DFT results

Calculations on NbVW2 (Cm) with DFT-LDA yield a calculated band gap of 0.0 eV. With vdW-DF-cx, we obtain for BaSrRu2O6 (Amm2) (+1% uniaxial strain along [001], other dimensions held) a calculated band gap of 0.0 eV. When unstrained TiSi (Pnma) is measured, the band gap is 0 eV (metallic, no gap). Calculations on TiSi (Cmmm) ((100) plane strained biaxially by +3%, remaining dimensions unchanged) with GGA-PBE yield a calculated band gap of 0.0 eV. Experiment gives unstrained ZrGe2 (oC12 (ZrSi2), Cmcm) a band gap of 0 eV (a metal, no gap). Calculations on ZrGe$_{2}$ (Cmcm) (+3.6% axial strain along [100] at fixed cross-section) with GGA-PBEsol yield a calculated band gap of 0.0 eV. In the lab, unstrained Tl2As2SnS6 (P-3) shows an optical gap of 1.68 eV (at an unstated temperature, by diffuse reflectance). With r²SCAN, we obtain for erniggliite (Tl$_{2}$As$_{2}$SnS$_{6}$) (+1% uniaxial deformation along [0001]) a calculated band gap of 1.3 eV. Calculations on GeSi$_{2}$O$_{6}$ (C222) (+2% axial strain along [001] at fixed cross-section) with PBE0@PBE yield a calculated band gap of 6.8 eV. With PBE+rVV10L, we obtain for SnSi$_{4}$Ge$_{5}$ (Cm) (+1.6% uniaxial deformation along [001]) (remark: doubtful: the k-points may have missed a band edge, or a crossing of bands) a calculated band gap of 0.2 eV. Calculations on CaMg$_{9}$Co$_{2}$ (P6/mmm) (+1.6% uniaxial deformation along [1$\bar{1}$00]) with GGA-PBE yield a calculated band gap of 0.0 eV.